| crystal | symmetry | system | functional | result | observed |
|---|---|---|---|---|---|
| gamma-ZrH | P42/mmc | - | DFT (PBE) | lattice parameter a 3.230 Å; unit-cell parameter c 5.025 Å; density 5.845 g/cm^3; average nearest-neighbor distance 2.046 Å; distance from zirconium to the closest atom in its first coordination shell 2.046 Å; longest Zr–neighbour distance in the first coordination sphere 2.046 Å | a = 3.243, c = 4.948 Å (diffraction) |
| WMoN2Br2 | P-6m2 | at 15 GPa | PBE+D3(BJ) | lattice parameter a 2.950 Å; unit-cell parameter c 10.37 Å; density 9.935 g/cm^3; average nearest-neighbor distance 2.316 Å; distance from nitrogen to the closest atom in its first coordination shell 2.057 Å; longest N–neighbour distance in the first coordination sphere 2.308 Å | - |
| hexagonal Ti6InPb | P-6m2, hexagonal | -1% biaxial strain in the (11-20) plane | DFT-LDA | lattice parameter a 5.765 Å; unit-cell parameter c 4.646 Å; density 7.481 g/cm^3; average nearest-neighbor distance 2.818 Å; distance from indium to the closest atom in its first coordination shell 2.870 Å; longest In–neighbour distance in the first coordination sphere 2.933 Å | - |
| 1T-SnSe2 | P-3m1 | at 1 GPa | PBE+D3(BJ) | lattice parameter a 3.827 Å; unit-cell parameter c 5.871 Å; density 6.169 g/cm^3; average nearest-neighbor distance 2.724 Å; distance from selenium to the closest atom in its first coordination shell 2.724 Å; longest Se–neighbour distance in the first coordination sphere 2.724 Å | SnSe2 (P-3m1) at ambient pressure: a = 3.808, c = 6.129 Å (powder X-ray diffraction); SnSe2 (trigonal, P-3m1) at ambient pressure: density = 6.01 g/cm³ |
| HfSSe | P3m1 | at 0.5 GPa | PBE+D3(BJ) | lattice parameter a 3.647 Å; unit-cell parameter c 5.871 Å; density 7.111 g/cm^3; average nearest-neighbor distance 2.575 Å; distance from hafnium to the closest atom in its first coordination shell 2.531 Å; longest Hf–neighbour distance in the first coordination sphere 2.664 Å | - |
| monoclinic PtNiGeSi | Pm, monoclinic | - | DFT (PBEsol) | lattice parameter a 5.427 Å; lattice parameter b 3.535 Å; unit-cell parameter c 5.871 Å; density 10.45 g/cm^3; average nearest-neighbor distance 2.379 Å; ∠(a, c) of the conventional cell 90.69 deg | - |
| rock-salt LuBi | Fm-3m | - | DFT (PBEsol) | lattice parameter a 6.132 Å; density 11.06 g/cm^3; average nearest-neighbor distance 3.066 Å; distance from bismuth to the closest atom in its first coordination shell 3.066 Å; longest Bi–neighbour distance in the first coordination sphere 3.066 Å | a = 6.16 Å |
| Pt4Ni2Ge3 | Amm2 | - | DFT (PBEsol) | lattice parameter a 3.257 Å; lattice parameter b 11.75 Å; unit-cell parameter c 6.720 Å; density 14.41 g/cm^3; average nearest-neighbor distance 2.449 Å; distance from germanium to the closest atom in its first coordination shell 2.375 Å | - |